| formula | symmetry | theory | result | experimental value |
|---|---|---|---|---|
| ScSeS | P-1 | Boltzmann equation in r2SCAN | share of the lattice thermal conductivity that is tunnelling between modes at 300 K by the Boltzmann equation in r2SCAN 6.14 %; ratio of the best direction's lattice thermal conductivity to the worst's at 300 K by the Boltzmann equation in r2SCAN 1.62; lattice thermal conductivity in its worst direction at 300 K by the Boltzmann equation in r2SCAN 2.00 W/(m K); mean width of the phonons, as a share of their frequency, at 300 K by the Boltzmann equation in r2SCAN 2.65 %; mean lattice thermal conductivity at 300 K by the Boltzmann equation in r2SCAN 2.72 W/(m K) | - |
| Tl2PdAs4Se6S2 | P-1 | Boltzmann equation in r2SCAN+rVV10 | share of the lattice thermal conductivity that is tunnelling between modes at 300 K by the Boltzmann equation in r2SCAN 25.30 %; ratio of the best direction's lattice thermal conductivity to the worst's at 300 K by the Boltzmann equation in r2SCAN 2.77; lattice thermal conductivity in its worst direction at 300 K by the Boltzmann equation in r2SCAN 0.24 W/(m K); mean width of the phonons, as a share of their frequency, at 300 K by the Boltzmann equation in r2SCAN 4.01 %; mean lattice thermal conductivity in r2SCAN with dispersion forces at 300 K 0.45 W/(m K) | - |
| GdSiBO₅ | P2₁/c | Boltzmann equation in r2SCAN | share of the lattice thermal conductivity that is tunnelling between modes at 300 K by the Boltzmann equation in r2SCAN 6.84 %; mean width of the phonons, as a share of their frequency, at 300 K by the Boltzmann equation in r2SCAN 1.20 % | - |
| LiAlO2 | P41212 | Boltzmann equation in r2SCAN | share of the lattice thermal conductivity that is tunnelling between modes at 300 K by the Boltzmann equation in r2SCAN 2.78 %; ratio of the best direction's lattice thermal conductivity to the worst's at 300 K by the Boltzmann equation in r2SCAN 1.26; lattice thermal conductivity in its worst direction at 300 K by the Boltzmann equation in r2SCAN 16.97 W/(m K); mean width of the phonons, as a share of their frequency, at 300 K by the Boltzmann equation in r2SCAN 1.21 %; mean lattice thermal conductivity at 300 K by the Boltzmann equation in r2SCAN 18.42 W/(m K); mean lattice thermal conductivity in r2SCAN at 300 K in grains of 20 nm 6 W/(m K) | thermal conductivity 13.5 W/(m K) (300 K, experimental value quoted from Ortiz et al.) |
| Be₂Si₂As₃P | C2 | Boltzmann equation in r2SCAN | share of the lattice thermal conductivity that is tunnelling between modes at 300 K by the Boltzmann equation in r2SCAN 0.00 %; ratio of the best direction's lattice thermal conductivity to the worst's at 300 K by the Boltzmann equation in r2SCAN 1.05; lattice thermal conductivity in its worst direction at 300 K by the Boltzmann equation in r2SCAN 88.47 W/(m K); mean width of the phonons, as a share of their frequency, at 300 K by the Boltzmann equation in r2SCAN 0.30 %; mean lattice thermal conductivity at 300 K by the Boltzmann equation in r2SCAN 90.72 W/(m K) | - |
| PtSiS | Pbca | Boltzmann equation in r2SCAN+rVV10 | share of the lattice thermal conductivity that is tunnelling between modes at 300 K by the Boltzmann equation in r2SCAN 0.41 %; ratio of the best direction's lattice thermal conductivity to the worst's at 300 K by the Boltzmann equation in r2SCAN 1.92; lattice thermal conductivity in its worst direction at 300 K by the Boltzmann equation in r2SCAN 20.63 W/(m K); mean width of the phonons, as a share of their frequency, at 300 K by the Boltzmann equation in r2SCAN 0.26 %; mean lattice thermal conductivity in r2SCAN with dispersion forces at 300 K 32.0 W/(m K) | - |
| Ba₂Hf₂Ge₃O₁₂ | I4₁/acd | Boltzmann equation in r2SCAN | share of the lattice thermal conductivity that is tunnelling between modes at 300 K by the Boltzmann equation in r2SCAN 11.63 %; mean width of the phonons, as a share of their frequency, in r2SCAN at 300 K 1.4 % | - |
| LaCuO₂ | Pnma | Boltzmann equation in r2SCAN | share of the lattice thermal conductivity that is tunnelling between modes at 300 K by the Boltzmann equation in r2SCAN 4.89 %; ratio of the best direction's lattice thermal conductivity to the worst's at 300 K by the Boltzmann equation in r2SCAN 1.76; lattice thermal conductivity in its worst direction at 300 K by the Boltzmann equation in r2SCAN 3.16 W/(m K); mean width of the phonons, as a share of their frequency, at 300 K by the Boltzmann equation in r2SCAN 2.36 %; mean lattice thermal conductivity in r2SCAN at 300 K 4.4 W/(m K) | - |
| ordered InAs₀.₅P₀.₅ | P4̄m2 | Boltzmann equation in r2SCAN+rVV10 | share of the lattice thermal conductivity that is tunnelling between modes at 300 K by the Boltzmann equation in r2SCAN 0.00 %; ratio of the best direction's lattice thermal conductivity to the worst's at 300 K by the Boltzmann equation in r2SCAN 1.07; lattice thermal conductivity in its worst direction at 300 K by the Boltzmann equation in r2SCAN 36.00 W/(m K); mean width of the phonons, as a share of their frequency, at 300 K by the Boltzmann equation in r2SCAN 0.80 %; mean lattice thermal conductivity in r2SCAN with dispersion forces at 300 K 37.8 W/(m K) | - |
| Sc₃GaO₆ | R3̄ | Boltzmann equation in r2SCAN | share of the lattice thermal conductivity that is tunnelling between modes at 300 K by the Boltzmann equation in r2SCAN 6.36 %; ratio of the best direction's lattice thermal conductivity to the worst's at 300 K by the Boltzmann equation in r2SCAN 1.09; lattice thermal conductivity in its worst direction at 300 K by the Boltzmann equation in r2SCAN 12.03 W/(m K); mean width of the phonons, as a share of their frequency, at 300 K by the Boltzmann equation in r2SCAN 1.53 %; mean lattice thermal conductivity in r2SCAN at 300 K 12.73 W/(m K) | - |
| GaN | P4₂/mnm | Boltzmann equation in r2SCAN | share of the lattice thermal conductivity that is tunnelling between modes at 300 K by the Boltzmann equation in r2SCAN 0.10 %; ratio of the best direction's lattice thermal conductivity to the worst's at 300 K by the Boltzmann equation in r2SCAN 1.44; lattice thermal conductivity in its worst direction at 300 K by the Boltzmann equation in r2SCAN 138.32 W/(m K); mean width of the phonons, as a share of their frequency, at 300 K by the Boltzmann equation in r2SCAN 0.54 %; mean lattice thermal conductivity in r2SCAN at 300 K 158.5 W/(m K) | GaN (P63mc): thermal conductivity 2.4 W/(cm K) |
| Be₂GeO₄ | Pnnm | Boltzmann equation in r2SCAN | share of the lattice thermal conductivity that is tunnelling between modes at 300 K by the Boltzmann equation in r2SCAN 2.32 %; ratio of the best direction's lattice thermal conductivity to the worst's at 300 K by the Boltzmann equation in r2SCAN 2.80; lattice thermal conductivity in its worst direction at 300 K by the Boltzmann equation in r2SCAN 14.41 W/(m K); mean width of the phonons, as a share of their frequency, at 300 K by the Boltzmann equation in r2SCAN 1.67 %; mean lattice thermal conductivity at 300 K by the Boltzmann equation in r2SCAN 23.89 W/(m K) | - |
| ZnGa2GeN4 | Pc | Boltzmann equation in r2SCAN | share of the lattice thermal conductivity that is tunnelling between modes at 300 K by the Boltzmann equation in r2SCAN 0.24 %; ratio of the best direction's lattice thermal conductivity to the worst's at 300 K by the Boltzmann equation in r2SCAN 1.12; lattice thermal conductivity in its worst direction at 300 K by the Boltzmann equation in r2SCAN 86.83 W/(m K); mean width of the phonons, as a share of their frequency, at 300 K by the Boltzmann equation in r2SCAN 0.40 %; mean lattice thermal conductivity at 300 K by the Boltzmann equation in r2SCAN 90.66 W/(m K); mean lattice thermal conductivity in r2SCAN at 300 K in grains of 20 nm 9.4 W/(m K) | - |
| AgNbO₃ | Pbcm | Boltzmann equation in r2SCAN | share of the lattice thermal conductivity that is tunnelling between modes at 300 K by the Boltzmann equation in r2SCAN 37.22 %; ratio of the best direction's lattice thermal conductivity to the worst's at 300 K by the Boltzmann equation in r2SCAN 1.91; lattice thermal conductivity in r2SCAN at 300 K in the worst direction 2.10 W/(m K); mean width of the phonons, as a share of their frequency, at 300 K by the Boltzmann equation in r2SCAN 4.80 %; mean lattice thermal conductivity at 300 K by the Boltzmann equation in r2SCAN 2.80 W/(m K) | - |
| BaNd2PdO5 | P4/mbm | Boltzmann equation in r2SCAN | share of the lattice thermal conductivity that is tunnelling between modes at 300 K by the Boltzmann equation in r2SCAN 13.57 %; ratio of the best direction's lattice thermal conductivity to the worst's at 300 K by the Boltzmann equation in r2SCAN 1.08; lattice thermal conductivity in r2SCAN at 300 K in the worst direction 3.00 W/(m K); mean width of the phonons, as a share of their frequency, at 300 K by the Boltzmann equation in r2SCAN 2.77 %; mean lattice thermal conductivity at 300 K by the Boltzmann equation in r2SCAN 3.05 W/(m K) | - |
| half-Heusler ZrNiSn | F4̄3m | Boltzmann equation in r2SCAN | share of the lattice thermal conductivity that is tunnelling between modes at 300 K by the Boltzmann equation in r2SCAN 1.00 %; ratio of the best direction's lattice thermal conductivity to the worst's at 300 K by the Boltzmann equation in r2SCAN 1.00; lattice thermal conductivity in its worst direction at 300 K by the Boltzmann equation in r2SCAN 17.89 W/(m K); mean width of the phonons, as a share of their frequency, at 300 K by the Boltzmann equation in r2SCAN 0.50 %; mean lattice thermal conductivity in r2SCAN at 300 K 17.89 W/(m K) | thermal conductivity 17.2 W/(m K) (half-Heusler, 298 K, annealed one week) |
| Na₂LiTaNb₂O₆ | P6₃/mmc | Boltzmann equation in r2SCAN | share of the lattice thermal conductivity that is tunnelling between modes at 300 K by the Boltzmann equation in r2SCAN 1.06 %; mean width of the phonons, as a share of their frequency, in r2SCAN at 300 K 1.2 %; mean lattice thermal conductivity at 300 K by the Boltzmann equation in r2SCAN 23.17 W/(m K) | - |
| Sr₃LuBi₃ | Pnma | Boltzmann equation in r2SCAN+rVV10 | share of the lattice thermal conductivity that is tunnelling between modes at 300 K by the Boltzmann equation in r2SCAN 11.16 %; ratio of the best direction's lattice thermal conductivity to the worst's at 300 K by the Boltzmann equation in r2SCAN 1.48; lattice thermal conductivity in its worst direction at 300 K by the Boltzmann equation in r2SCAN 0.77 W/(m K); mean width of the phonons, as a share of their frequency, at 300 K by the Boltzmann equation in r2SCAN 1.75 %; mean lattice thermal conductivity at 300 K by the Boltzmann equation in r2SCAN 0.89 W/(m K) | - |
| Ti₃Sn₇O₂₀ | Cmmm | Boltzmann equation in r2SCAN | share of the lattice thermal conductivity that is tunnelling between modes at 300 K by the Boltzmann equation in r2SCAN 5.15 %; ratio of the lattice thermal conductivity in r2SCAN at 300 K in the best direction to that in the worst 1.3; lattice thermal conductivity in r2SCAN at 300 K in the worst direction 14.57 W/(m K); mean width of the phonons, as a share of their frequency, in r2SCAN at 300 K 1.5 %; mean lattice thermal conductivity at 300 K by the Boltzmann equation in r2SCAN 16.18 W/(m K) | - |
| δ-GeS₂ | - | Boltzmann equation in r2SCAN+rVV10 | share of the lattice thermal conductivity that is tunnelling between modes at 300 K by the Boltzmann equation in r2SCAN 11.00 %; ratio of the best direction's lattice thermal conductivity to the worst's at 300 K by the Boltzmann equation in r2SCAN 1.38; lattice thermal conductivity in its worst direction at 300 K by the Boltzmann equation in r2SCAN 1.66 W/(m K); mean width of the phonons, as a share of their frequency, at 300 K by the Boltzmann equation in r2SCAN 0.80 %; mean lattice thermal conductivity in r2SCAN with dispersion forces at 300 K 1.9 W/(m K) | - |
| Mg₂Pt₃O₈ | R3m | Boltzmann equation in r2SCAN | share of the lattice thermal conductivity that is tunnelling between modes at 300 K by the Boltzmann equation in r2SCAN 0.55 %; ratio of the best direction's lattice thermal conductivity to the worst's at 300 K by the Boltzmann equation in r2SCAN 1.79; lattice thermal conductivity in its worst direction at 300 K by the Boltzmann equation in r2SCAN 21.90 W/(m K); mean width of the phonons, as a share of their frequency, at 300 K by the Boltzmann equation in r2SCAN 0.51 %; mean lattice thermal conductivity in r2SCAN at 300 K 33.4 W/(m K) | - |
| HgCd₃GeTe₆ | P4̄2₁m | Boltzmann equation in r2SCAN | share of the lattice thermal conductivity that is tunnelling between modes at 300 K by the Boltzmann equation in r2SCAN 8.66 %; ratio of the best direction's lattice thermal conductivity to the worst's at 300 K by the Boltzmann equation in r2SCAN 1.15; lattice thermal conductivity in its worst direction at 300 K by the Boltzmann equation in r2SCAN 1.06 W/(m K); mean width of the phonons, as a share of their frequency, at 300 K by the Boltzmann equation in r2SCAN 2.90 %; mean lattice thermal conductivity in r2SCAN at 300 K 1.17 W/(m K) | - |
| RbBaSb | Pnma | Boltzmann equation in r2SCAN | share of the lattice thermal conductivity that is tunnelling between modes at 300 K by the Boltzmann equation in r2SCAN 26.00 %; ratio of the best direction's lattice thermal conductivity to the worst's at 300 K by the Boltzmann equation in r2SCAN 1.06; lattice thermal conductivity in its worst direction at 300 K by the Boltzmann equation in r2SCAN 0.56 W/(m K); mean width of the phonons, as a share of their frequency, at 300 K by the Boltzmann equation in r2SCAN 4.20 %; mean lattice thermal conductivity in r2SCAN at 300 K 0.58 W/(m K) | - |
| InAl2Sb3 | Cc | Boltzmann equation in r2SCAN+rVV10 | share of the lattice thermal conductivity that is tunnelling between modes at 300 K by the Boltzmann equation in r2SCAN 1.00 %; ratio of the best direction's lattice thermal conductivity to the worst's at 300 K by the Boltzmann equation in r2SCAN 1.15; lattice thermal conductivity in its worst direction at 300 K by the Boltzmann equation in r2SCAN 14.86 W/(m K); mean width of the phonons, as a share of their frequency, at 300 K by the Boltzmann equation in r2SCAN 0.40 %; mean lattice thermal conductivity at 300 K by the Boltzmann equation in r2SCAN 15.65 W/(m K) | - |
| AgCu₂Sc₃Se₆ | C2/m | Boltzmann equation in r2SCAN | share of the lattice thermal conductivity that is tunnelling between modes at 300 K by the Boltzmann equation in r2SCAN 28.00 %; ratio of the best direction's lattice thermal conductivity to the worst's at 300 K by the Boltzmann equation in r2SCAN 1.52; lattice thermal conductivity in its worst direction at 300 K by the Boltzmann equation in r2SCAN 0.71 W/(m K); mean width of the phonons, as a share of their frequency, at 300 K by the Boltzmann equation in r2SCAN 6.90 %; mean lattice thermal conductivity at 300 K by the Boltzmann equation in r2SCAN 0.93 W/(m K) | - |
| In3AsS3 | Cm | Boltzmann equation in r2SCAN+rVV10 | share of the lattice thermal conductivity that is tunnelling between modes at 300 K by the Boltzmann equation in r2SCAN 3.05 %; ratio of the best direction's lattice thermal conductivity to the worst's at 300 K by the Boltzmann equation in r2SCAN 2.96; lattice thermal conductivity in its worst direction at 300 K by the Boltzmann equation in r2SCAN 1.28 W/(m K); mean width of the phonons, as a share of their frequency, at 300 K by the Boltzmann equation in r2SCAN 2.41 %; mean lattice thermal conductivity at 300 K by the Boltzmann equation in r2SCAN 2.49 W/(m K); mean lattice thermal conductivity in r2SCAN with dispersion forces at 300 K in grains of 50 nm 1.5 W/(m K) | - |
| Gd₆WO₁₂ | R3̄ | Boltzmann equation in r2SCAN | share of the lattice thermal conductivity that is tunnelling between modes at 300 K by the Boltzmann equation in r2SCAN 10.94 %; mean width of the phonons, as a share of their frequency, at 300 K by the Boltzmann equation in r2SCAN 2.56 % | - |
| Mg3Zn3Mn2Mo7ON14 | P3m1 | Boltzmann equation in r2SCAN | share of the lattice thermal conductivity that is tunnelling between modes at 300 K by the Boltzmann equation in r2SCAN 1.88 %; mean width of the phonons, as a share of their frequency, at 300 K by the Boltzmann equation in r2SCAN 0.95 % | - |
| diamond cubic Si | - | Boltzmann equation in r2SCAN | share of the lattice thermal conductivity that is tunnelling between modes at 300 K by the Boltzmann equation in r2SCAN 0.52 %; ratio of the best direction's lattice thermal conductivity to the worst's at 300 K by the Boltzmann equation in r2SCAN 1.00; lattice thermal conductivity in its worst direction at 300 K by the Boltzmann equation in r2SCAN 159.71 W/(m K); mean width of the phonons, as a share of their frequency, at 300 K by the Boltzmann equation in r2SCAN 0.28 %; mean lattice thermal conductivity in r2SCAN at 300 K 159.71 W/(m K) | thermal conductivity 149 W/(m K) (from heat flux at 100 K/cm gradient) |
| TiTaIrPtGe₂ | R3m | Boltzmann equation in r2SCAN | share of the lattice thermal conductivity that is tunnelling between modes at 300 K by the Boltzmann equation in r2SCAN 0.34 %; ratio of the best direction's lattice thermal conductivity to the worst's at 300 K by the Boltzmann equation in r2SCAN 1.14; lattice thermal conductivity in its worst direction at 300 K by the Boltzmann equation in r2SCAN 20.34 W/(m K); mean width of the phonons, as a share of their frequency, at 300 K by the Boltzmann equation in r2SCAN 0.30 %; mean lattice thermal conductivity in r2SCAN at 300 K 22.2 W/(m K) | - |
| ZrCoBi | F4̄3m | Boltzmann equation in r2SCAN | share of the lattice thermal conductivity that is tunnelling between modes at 300 K by the Boltzmann equation in r2SCAN 0.48 %; ratio of the best direction's lattice thermal conductivity to the worst's at 300 K by the Boltzmann equation in r2SCAN 1.00; lattice thermal conductivity in its worst direction at 300 K by the Boltzmann equation in r2SCAN 17.20 W/(m K); mean width of the phonons, as a share of their frequency, at 300 K by the Boltzmann equation in r2SCAN 0.50 %; mean lattice thermal conductivity in r2SCAN at 300 K 17.2 W/(m K) | thermal conductivity 16.2 W/(m K) (polycrystal, 98.1% dense, 295 K, less the electrons' part, laser flash) |
| Sr₃Ta₂O₈ | C2/c | Boltzmann equation in r2SCAN | share of the lattice thermal conductivity that is tunnelling between modes at 300 K by the Boltzmann equation in r2SCAN 10.00 %; ratio of the best direction's lattice thermal conductivity to the worst's at 300 K by the Boltzmann equation in r2SCAN 1.24; lattice thermal conductivity in its worst direction at 300 K by the Boltzmann equation in r2SCAN 3.59 W/(m K); mean width of the phonons, as a share of their frequency, at 300 K by the Boltzmann equation in r2SCAN 2.50 %; mean lattice thermal conductivity in r2SCAN at 300 K 4 W/(m K) | - |